DFT results

NaTi7V7O24(SO4) [P1] by r2SCAN+U => net magnetic moment 0.0 μB/atom
Mg2RhBeB5 [Pbam] by DFT-r2SCAN => net magnetic moment 0.0 μB/atom
tetragonal Li2MgSiTe4 [#82] by DFT-r2SCAN => net magnetic moment 0.0 μB/atom
CoPSe [Pbca] by r2SCAN+rVV10 => net magnetic moment 0.0 μB/atom
orthorhombic CdHSF [#31] by r2SCAN+rVV10 => net magnetic moment 0.0 μB/atom
GdGe39AsTe7Se32 [P1] by DFT-r2SCAN (remark: the magnetic order is undecided) => net magnetic moment 0.1 μB/atom
trigonal Zr4Pt2C3 [#164] by DFT-r2SCAN => net magnetic moment 0.0 μB/atom
monoclinic BaRuO3 [#11] by DFT-r2SCAN => net magnetic moment 0.0 μB/atom; vs expt.: BaRuO3 (3C cubic perovskite, Pm-3m): saturation moment per atom 0.16 μB